purple plague (AuAl2) in Fm-3m, -0.5% biaxial strain in the (111) plane
functional: GGA-PBEsol
electronic density of states near the Fermi level (within about 0.2 eV): 0.302 states/eV per atom
mean Fermi speed: 10.92 10⁵ m/s
strain-induced change in total energy: 0.504 meV per atom
mean in-plane stress σ∥ (positive = tensile): -0.858 GPa

TiRuCN in P-3m1, #164
functional: r²SCAN
electronic density of states near the Fermi level (within about 0.2 eV): 0.628 states/eV per atom

Ta₃In in Pm-3n, #223
functional: LDA
electronic density of states near the Fermi level (within about 0.2 eV): 1.511 states/eV per atom

MnCo4Cd2In in Pmmm
functional: r²SCAN
electronic density of states near the Fermi level (within about 0.2 eV): 0.477 states/eV per atom
spin polarization near EF: -31.58 %
maximum site-projected spin moment: 3.668 μ_B

L21 ScCo₂Sn
functional: GGA-PBEsol
electronic density of states near the Fermi level (within about 0.2 eV): 0.386 states/eV per atom
mean Fermi speed: 4.056 10⁵ m/s
spin polarization near EF: 76.50 %
maximum site-projected spin moment: 0.627 μ_B
experimental value: ordered moment = 0.55 μB (for Co, magnetization at 5 K)

ordered CaHf₀.₅Zr₀.₅P₂ in P2/m, #10
functional: GGA-PBEsol
electronic density of states near the Fermi level (within about 0.2 eV): 0.149 states/eV per atom

LaZrCo₂Sn₂ in P-3m1, #164
functional: r²SCAN
electronic density of states near the Fermi level (within about 0.2 eV): 0.559 states/eV per atom

ordered GeS₀.₅Te₁.₅ in Cm, #8, fixed Si₂STe₃ cell
functional: LDA
electronic density of states near the Fermi level (within about 0.2 eV): 0.441 states/eV per atom

TaRu in Cmmm, #65
functional: r²SCAN-L
electronic density of states near the Fermi level (within about 0.2 eV): 0.866 states/eV per atom
mean Fermi speed: 4.349 10⁵ m/s

MnCu₂Ga in P4/mmm, #123
functional: r²SCAN+rVV10
remark: not the ground state
electronic density of states near the Fermi level (within about 0.2 eV): 0.518 states/eV per atom
mean Fermi speed: 5.893 10⁵ m/s
spin polarization near EF: -35.62 %
maximum site-projected spin moment: 3.789 μ_B

MoP in P-6m2, +1.5% biaxial strain in the (0001) plane, other dimensions held
functional: WC
electronic density of states near the Fermi level (within about 0.2 eV): 0.428 states/eV per atom
mean Fermi speed: 5.776 10⁵ m/s
strain-induced change in total energy: 9.666 meV per atom
mean in-plane stress σ∥ (positive = tensile): 6.774 GPa

Hf₂InB₂ in Cmmm, #65
functional: r²SCAN-L
electronic density of states near the Fermi level (within about 0.2 eV): 0.319 states/eV per atom

ordered Ta₁.₅Nb₁.₅Ir in R32, #155
functional: WC
electronic density of states near the Fermi level (within about 0.2 eV): 0.565 states/eV per atom

ordered Hf₀.₅Zr₀.₅SeTe in C2/m, #12, (100) biaxial strain, ε = -2.4%
functional: optB86b-vdW
electronic density of states near the Fermi level (within about 0.2 eV): 0.196 states/eV per atom

ZrSn2 in Fddd
functional: r²SCAN
electronic density of states near the Fermi level (within about 0.2 eV): 0.333 states/eV per atom
Drude ħω_p (rms average over x, y and z): 4.705 eV
ρ0λ averaged over transport directions: 18.00 10⁻¹⁶ Ω m²

TaPdIn in Cmcm, #63
functional: r²SCAN+D3(BJ)-ATM
electronic density of states near the Fermi level (within about 0.2 eV): 0.374 states/eV per atom

Ti6Zn2As in P-62m
functional: OFR2
electronic density of states near the Fermi level (within about 0.2 eV): 0.917 states/eV per atom

MgNi₃B in Pm-3m, #221
functional: r²SCAN
electronic density of states near the Fermi level (within about 0.2 eV): 0.735 states/eV per atom
Drude ħω_p (rms average over x, y and z): 4.010 eV
ρ0λ averaged over transport directions: 9.235 10⁻¹⁶ Ω m²

CaRu₂Sb₂ in I4/mmm, #139, fixed LaRu₂Sb₂ cell
functional: HSE
electronic density of states near the Fermi level (within about 0.2 eV): 0.251 states/eV per atom

Rh₂CuZn₃ in Cmmm, #65, fixed Rh₂AgZn₃ cell
functional: optB88-vdW
electronic density of states near the Fermi level (within about 0.2 eV): 0.195 states/eV per atom

Zn₃Ge in Pm-3m, #221, fixed Cu₃Ge cell
functional: r²SCAN
electronic density of states near the Fermi level (within about 0.2 eV): 0.233 states/eV per atom
mean Fermi speed: 15.44 10⁵ m/s
Drude ħω_p (rms average over x, y and z): 11.17 eV
ρ0λ averaged over transport directions: 6.460 10⁻¹⁶ Ω m²

HfRePtSe₆ in P3m1, #156, fixed HfZrPtSe₆ cell
functional: LDA
electronic density of states near the Fermi level (within about 0.2 eV): 0.472 states/eV per atom
spin polarization near EF: 23.68 %
maximum site-projected spin moment: 0.586 μ_B

NbSn₂S₆ in R-3, #148
functional: r²SCAN+D3(BJ)
electronic density of states near the Fermi level (within about 0.2 eV): 0.253 states/eV per atom

Ti₆O in P-31m, #162, uniaxially strained by +3.6% along [0001]
functional: r²SCAN-L
electronic density of states near the Fermi level (within about 0.2 eV): 0.829 states/eV per atom
strain-induced change in total energy: 13.87 meV per atom
uniaxial stress σ (positive in tension): 7.989 GPa